Task: estimate the PBE+D3(BJ) result for Nb2S2TeSe (R3m) (+1.5% biaxial strain in the (0001) plane).
Answer: electronic DOS in a window of about ±0.4 eV centered on the Fermi energy 0.738 states/eV per atom and mean in-plane stress (negative in compression) 3.047 GPa

Q: What does r2SCAN+SOC give for Ga13Ge2 (R-3m) (remark: doubtful)?
A: The electronic DOS in a window of about ±0.4 eV centered on the Fermi energy is 0.247 states/eV per atom.

Task: estimate the rev-vdW-DF2 result for VMoO5 (P4/n) (-1.2% biaxial strain in the (001) plane).
Answer: electronic DOS in a window of about ±0.4 eV centered on the Fermi energy 0.192 states/eV per atom, spin polarization near EF 28.56 %, largest local spin magnetic moment μ_spin 0.690 μB, strain-induced change in total energy 1.302 meV/atom and mean in-plane stress (negative in compression) -0.948 GPa
Measurements on unstrained VMoO5 (P4/n) find an ordered moment of 0.41 μB (for V, 2 K, neutron powder diffraction).

Task: estimate the GGA-PBE result for ScCdSi (P-6m2).
Answer: electronic DOS in a window of about ±0.4 eV centered on the Fermi energy 0.496 states/eV per atom and highest zone-center phonon frequency of the computed cell 283.8 cm^-1

Q: What does DFT-LDA give for Ru2Ni2Cu3Al7 (P4mm)?
A: The electronic DOS in a window of about ±0.4 eV centered on the Fermi energy is 0.302 states/eV per atom.

Q: What does PBE+D3(BJ) give for ZrMo3S8 (Pmm2) (remark: doubtful: the average over energy may be far from the value at the Fermi level itself, and can even change the other way)?
A: The electronic DOS in a window of about ±0.4 eV centered on the Fermi energy is 0.303 states/eV per atom.

Q: What does optB88-vdW give for La2YTi3O9 (P4/mmm)?
A: The electronic DOS in a window of about ±0.4 eV centered on the Fermi energy is 0.428 states/eV per atom.

Q: What does GGA-PBEsol give for Sr2Pd5Cd5 (P-6m2) (-1.2% biaxial strain in the (0001) plane)?
A: The electronic DOS in a window of about ±0.4 eV centered on the Fermi energy is 0.413 states/eV per atom, the strain-induced change in total energy is 2.699 meV/atom and the mean in-plane stress (negative in compression) is -1.845 GPa.

Q: What does PW91 give for ZrMo3Fe3Si6 (Cmm2) (at 20 GPa) (remark: not the ground state)?
A: The electronic DOS in a window of about ±0.4 eV centered on the Fermi energy is 0.734 states/eV per atom.

Task: estimate the GGA-PBEsol result for Sr3TiMoO7 (I4mm) (+2% isotropic strain within the (100) plane).
Answer: electronic DOS in a window of about ±0.4 eV centered on the Fermi energy 0.230 states/eV per atom

Task: estimate the DFT-LDA result for Ag3In2CoO6 (C2/m) (using the Na3In2CoO6 cell parameters).
Answer: electronic DOS in a window of about ±0.4 eV centered on the Fermi energy 0.368 states/eV per atom

Task: estimate the GGA-PBE result for TiTe2 (Fd-3m).
Answer: electronic DOS in a window of about ±0.4 eV centered on the Fermi energy 0.477 states/eV per atom

Q: What does GGA-PBEsol give for La2Mn3Ir3Ge4 (P2/m) (-1.5% isotropic strain within the (001) plane)?
A: The electronic DOS in a window of about ±0.4 eV centered on the Fermi energy is 0.630 states/eV per atom, the spin polarization near EF is -46.94 %, the largest local spin magnetic moment μ_spin is 2.403 μB and the mean in-plane stress (negative in compression) is -4.453 GPa.

Task: estimate the GGA-PBEsol result for ordered Hf0.5Ti0.5VSi4 (Cm) ((001)-plane biaxial strain: +1%, cell clamped out of plane).
Answer: electronic DOS in a window of about ±0.4 eV centered on the Fermi energy 0.482 states/eV per atom, strain-induced change in total energy 2.655 meV/atom and mean in-plane stress (negative in compression) 2.989 GPa

Q: What does optB88-vdW give for In8WSSe6 (P3m1)?
A: The electronic DOS in a window of about ±0.4 eV centered on the Fermi energy is 0.270 states/eV per atom.

Q: What does GGA-PBEsol give for B2 MnPd (+2% [001] uniaxial strain)?
A: The electronic DOS in a window of about ±0.4 eV centered on the Fermi energy is 0.570 states/eV per atom, the largest local spin magnetic moment μ_spin is 3.756 μB, the strain-induced change in total energy is -3.970 meV/atom and the uniaxial stress (tension positive) is -3.894 GPa.
Measurements on unstrained MnPd (P4/mmm) find an ordered moment of 4.4 μB (for Mn, neutron diffraction).

Q: What does GGA-PBEsol give for Co3NiSi8 (R-3m)?
A: The electronic DOS in a window of about ±0.4 eV centered on the Fermi energy is 0.264 states/eV per atom.

Q: What does PBE+D3(BJ) give for W2TaReS8 (P-6m2) (+2% uniaxial strain along [11-20])?
A: The electronic DOS in a window of about ±0.4 eV centered on the Fermi energy is 0.356 states/eV per atom, the spin polarization near EF is 11.00 %, the largest local spin magnetic moment μ_spin is 0.363 μB, the strain-induced change in total energy is 3.558 meV/atom and the uniaxial stress (tension positive) is 3.090 GPa.

Task: estimate the rev-vdW-DF2 result for Sn2WMoS8 (Pmm2) (-3% biaxial strain in the (100) plane).
Answer: electronic DOS in a window of about ±0.4 eV centered on the Fermi energy 0.354 states/eV per atom

Task: estimate the rev-vdW-DF2 result for MoPt2Si3 (Pmc21).
Answer: electronic DOS in a window of about ±0.4 eV centered on the Fermi energy 0.221 states/eV per atom

Q: What does vdW-DF2 give for ZrAs2 (Pnma) (strained +2.25% in shear between [100] and [010])?
A: The electronic DOS in a window of about ±0.4 eV centered on the Fermi energy is 0.211 states/eV per atom, the strain-induced change in total energy is 2.359 meV/atom and the τ is 1.516 GPa.

Q: What does GGA-PBEsol give for PbNbO3 (I4/m)?
A: The electronic DOS in a window of about ±0.4 eV centered on the Fermi energy is 0.280 states/eV per atom.

Q: What does PBE+D3(BJ) give for Hf3Ta2S2Se8 (Cm) (+2% biaxial strain in the (010) plane)?
A: The electronic DOS in a window of about ±0.4 eV centered on the Fermi energy is 0.315 states/eV per atom, the strain-induced change in total energy is 4.868 meV/atom and the mean in-plane stress (negative in compression) is 1.726 GPa.

Task: estimate the GGA-PBE result for SnZnSe2 (I4/mcm).
Answer: electronic DOS in a window of about ±0.4 eV centered on the Fermi energy 0.422 states/eV per atom